First-principles data

Compound; Space group; Case; Method; Remark; ΔEf [eV atom⁻¹]; lab value
As8Te3; R-3m, No. 166; -; rev-vdW-DF2; -; 0.02; -
Ga2In; I4/mmm, No. 139; -; SevenNet-l3i5 (machine-learned potential); doubtful: it relaxed to a cell whose proportions differ from the given one's by over 8%; 0.04; -
V3Ir2; P4/mmm; -; PBEsol; -; -0.38; -
AuCs2As; Cmcm, No. 63; -; PBEsol; -; -0.49; -
CuFe2Hf3; P4/mmm, No. 123; -; MS-PBEl; doubtful: it includes the strain energy of another functional's geometry; -0.29; -
NbHfSe4; P-3m1, No. 164; -; r²SCAN; doubtful: it includes the strain energy of another functional's geometry; -1.23; -
Au2SiS2Se; Imm2, No. 44; -; HSE06; doubtful: it includes the strain energy of another functional's geometry; -0.15; -
BaGe2 (barium digermanide); I4/mmm, No. 139; -; HSE06; doubtful: it includes the strain energy of another functional's geometry; -0.28; -
Co3Fe2Ge; P-3m1, No. 164; -; MS2; doubtful: it includes the strain energy of another functional's geometry; -0.31; -
Hg3CdS3Te; R3m, No. 160; -; LDA; -; -0.30; -
PtCu3RuTa; Cm, No. 8; Cm site ordering, fraction of unlike pairs = 42%; r²SCAN+SOC; doubtful: it includes the strain energy of another functional's geometry; -0.08; -
InAg7; Fm-3m, No. 225; -; PET-OMat-S (machine-learned potential); -; -0.04; -
Ni4ZrMg; F-43m, No. 216; -; HSE06; -; -0.33; -
ordered AlP0.5As0.5; P1, No. 1; -; SevenNet-0 (machine-learned potential); -; -0.57; -
SnZn2Ba2; C2/c, No. 15; -; r²SCAN+rVV10; doubtful: it includes the strain energy of another functional's geometry; -0.41; -
Cd3SeTe2; Immm, No. 71; -; PET-OMAD-S (machine-learned potential); -; -0.32; -
SrLaZn2Si2; Pmma; -; PBEsol; -; -0.54; -
V8Ni; I4/mmm; -; HSE06; doubtful: it includes the strain energy of another functional's geometry; -0.07; -
SnZnCu2O4; P1, No. 1; -; PBEsol; -; -1.14; -
IrGe; Pnma; -; AM05; doubtful: it includes the strain energy of another functional's geometry; -0.33; formation enthalpy -66.2 kJ/mol (by direct synthesis calorimetry)
ReCr5; Cmmm; -; SevenNet-l3i5 (machine-learned potential); -; -0.01; -
LaPtSn2Si; I4mm; -; r²SCAN+SOC; -; -0.72; -
C15H10Se2; P-1, No. 2; -; r²SCAN-L; doubtful: it includes the strain energy of another functional's geometry; 0.01; -
TlMgO6Cl; P312, No. 149; -; RPA@r²SCAN; -; -0.33; -
ordered Sc0.6Al0.4N; I-4m2, No. 119; -; PET-MAD-S 1.6 (machine-learned potential); -; -1.72; -
SiSeS; Pccm, No. 49; -; MACE-MPA-0 (machine-learned potential); doubtful: it includes the strain energy of another functional's geometry; -0.55; -
SnSe (tin monoselenide); Pm-3m, No. 221; -; HSE06; doubtful: it includes the strain energy of another functional's geometry; -0.12; SnSe (Pnma): formation enthalpy -86.4 kJ/mol
ZnNi6Mn; P4/mmm, No. 123; -; vdW-DF; doubtful: it includes the strain energy of another functional's geometry; -0.08; -
PbSnTe2; Pmm2; -; HSE06; -; -0.37; -
Ti4GeN2; Cmcm, No. 63; -; mBEEF; doubtful: it includes the strain energy of another functional's geometry; -1.34; -
trigonal barium disilicide; P-3m1, No. 164; -; RPA@r²SCAN; -; -0.39; BaSi2 (Pnma): formation enthalpy -140 kJ/mol (powder, Knudsen effusion vapour pressures)
GaNi8Ge2; Immm, No. 71; -; PBEsol; -; -0.29; -